We ran DFT-LDA on Al2NP (P3m1) (remark: without LO-TO splitting) and found that its highest phonon wavenumber at q = 0 (without LO–TO splitting) is 659 1/cm. We ran DFT (PBE) on RhAl (P3m1, No. 156) and found that its density of states N(E) averaged over approximately E_F ± 0.2 eV is 0.717 states/eV per atom, its mean carrier speed at the Fermi energy is 4.634 10⁵ m/s, its G_VRH is 58.05 GPa, its polycrystalline Young's modulus (Hill) is 153.5 GPa, its C11 is 239.8 GPa and its C12 is 89.50 GPa. When TiCuNi2 (R3m, No. 160) is calculated with PET-OMat-S (machine-learned potential), the bulk modulus B is 150 GPa. When CaMn2PAs (P3m1, No. 156) is calculated with DFT (PBE), the atomic volume is 19.8 A^3/atom. When MgCl2 (R-3m) is measured, the band gap is 9.2 eV. We ran DFT (PBE) on CdCl2-type MgCl2 and found that its computed direct gap E_g,dir is 5.588 eV. We ran DFT (PBEsol) on HfZrO4 (I4_1/a, No. 88) and found that its calculated density is 8.402 g/cm3, its average nearest-neighbor distance is 2.070 Å, its unit-cell parameter a is 5.056 Å, its c lattice constant is 10.32 Å and its smallest separation between any zirconium atom and another atom is 2.070 Å. As measured, unstrained TiO2 (anatase, I41/amd) has an electronic permittivity of 6.25 (at 600 nm), a refractive index of 2.5612 (at 589.3 nm) and a size of the birefringence of 0.0732 (at 589 nm, 298 K). When TiO2 (anatase) (+2.4% biaxial strain in the (001) plane) is calculated with DFT (PBE), the minimum optical phonon frequency ω_min at the Γ point (imaginary modes negative) is 26.35 1/cm, the average high-frequency dielectric constant is 6.789, the n_∞ (orientational average) is 2.606 and the optical anisotropy Δn (n_e − n_o) is -0.075. When a sheet of VWS2Se2 is calculated with r2SCAN meta-GGA, the density of states N(E) averaged over approximately E_F ± 0.2 eV is 0.454 states/eV per atom. When K2O (Fm-3m) is calculated with DFT-LDA, the minimum optical phonon frequency ω_min at the Γ point (imaginary modes negative) is 164.2 1/cm and the average high-frequency dielectric constant is 3.229. We ran DFT (PBEsol) on HfMoN2 (P-6) (+2% uniaxial strain along [0001]) and found that its density of states N(E) averaged over approximately E_F ± 0.4 eV is 0.201 states/eV per atom, its elastic strain energy is 7.285 meV atom⁻¹ and its uniaxial stress σ (positive in tension) is 10.21 GPa. We ran r2SCAN meta-GGA on Ba3ZrNb2O9 (P4/mmm, No. 123) and found that its atomic volume is 14.1 A^3/atom. We ran DFT (PBEsol) on CSi15 (Amm2, No. 38) and found that its calculated density is 2.413 g/cm3, its average nearest-neighbor distance is 2.245 Å, its unit-cell parameter a is 3.752 Å, its lattice constant b is 7.528 Å, its c lattice constant is 21.12 Å and its mean bond length between the C site and its 4 nearest neighbours is 2.039 Å. We ran DFT (PBE) on Rb2S (Pnma) and found that its total-energy difference E − E_Fm-3m is 28.58 meV atom⁻¹. We ran DFT (PBEsol) on 2H delafossite CuGaO2 (+2% biaxial strain in the (0001) plane) and found that its electron band mass is 0.48 mₑ. We ran PET-MAD-S 1.6 (machine-learned potential) on TaGe (F-43m) and found that its atomic volume is 24.5 A^3/atom. Experimentally, unstrained Si (Fd-3m) has a volume of 20.02 Å³/atom (diffraction). We ran r2SCAN meta-GGA on hexagonal diamond Si (P63/mmc) (+1.2% biaxial strain in the (0001) plane) and found that its atomic volume is 20.6 A^3/atom. We ran DFT (PBEsol) on a freestanding sheet of NbS2 (+1.5% biaxial strain in its plane) and found that its E_vac − E_F is 5.33 eV. When HgSnS2 (P-6m2, No. 187) is calculated with r²SCAN+rVV10 (remark: doubtful: the gap is so narrow that the bands may be inverted), the electron band mass is 0.18 mₑ. We ran DFT (PBEsol) on Sc3In2AlN6 (P3m1) (+0.75% biaxial strain in the (0001) plane) and found that its hole effective mass (harmonic mean over directions) is 0.550 mₑ, its elastic strain energy is 1.705 meV atom⁻¹ and its average of the two in-plane principal stresses (tension taken as positive) is 3.448 GPa. We ran PET-MAD-S 1.6 (machine-learned potential) on PdCu3InBi (P-6m2, No. 187) (remark: without LO-TO splitting) and found that its highest phonon wavenumber at q = 0 (without LO–TO splitting) is 188 1/cm. We ran WC on L21 Ni2MnSn and found that its density of states N(E) averaged over approximately E_F ± 0.2 eV is 0.666 states/eV per atom, its mean carrier speed at the Fermi energy is 4.376 10⁵ m/s, its spin polarization ratio near the Fermi energy is -28.00 % and its largest local magnetic moment (spin contribution) is 3.452 Bohr magnetons. Experiment gives unstrained InAs (zinc blende, F-43m) a band gap of 0.36 eV. When InAs (P6_3mc, No. 186) (on the lattice of InSb) is calculated with RPBE, the computed band gap is 0.00 eV. When GeBiSb3Te7 (P3m1) (+1.5% biaxial strain in the (0001) plane) is calculated with r²SCAN+rVV10, the unit-cell parameter a is 4.361 Å, the c lattice constant is 23.78 Å, the calculated density is 6.530 g/cm3, the average nearest-neighbor distance is 3.038 Å, the d_min(Sb–first shell) is 3.018 Å and the longest Sb–X distance (X = first-shell neighbor) is 3.196 Å. We ran DFT (PBE) on BeMg (P-6m2, No. 187) (at 8 GPa) (remark: doubtful) and found that its mean carrier speed at the Fermi energy is 8.715 10⁵ m/s. We ran PBE+U on EuNi9Si4 (I4/mcm, No. 140) and found that its largest local magnetic moment (spin contribution) is 6.660 Bohr magnetons. In experiments on Mo (Im-3m), the volume is 15.57 Å³/atom (diffraction). We ran MACE-MPA-0 (machine-learned potential) on Mo (P63/mmc) and found that its atomic volume is 16.2 A^3/atom. We ran DFT (PBE) on PbSnSTe (Pmmn, No. 59) (-1.2% uniaxial strain along [001]) and found that its longest S–X distance (X = first-shell neighbor) is 3.130 Å and its average lateral strain is 0.415 %. When CoPt (Pm-3m, No. 221) is calculated with PET-OMat-S (machine-learned potential) (remark: doubtful: the cell is unstable against strain in DFT), the C11 is 90.32 GPa, the C12 is 232.3 GPa and the C44 is 127.9 GPa. When V6Co6C (Fd-3m, No. 227) is calculated with DFT (PBE), the unit-cell parameter a is 10.57 Å. When CdZnSe2 (P-4m2, No. 115) is calculated with AM05, the hole effective mass (harmonic mean over directions) is 0.194 mₑ. We ran r²SCAN+rVV10 on Ta3Pb3C4Ge2 (P3m1) and found that its calculated density is 9.924 g/cm3, its average nearest-neighbor distance is 2.239 Å, its unit-cell parameter a is 3.476 Å, its c lattice constant is 21.71 Å and its average Ta-site bond length (first coordination sphere) is 2.081 Å. As measured, CoPd (alloy, Fm-3m) has a saturation moment per atom of 1.165 μB (magnetic induction). We ran DFT (PBE) on CoPd (P-6m2, No. 187) and found that its net spin moment is 1.14 μB per atom.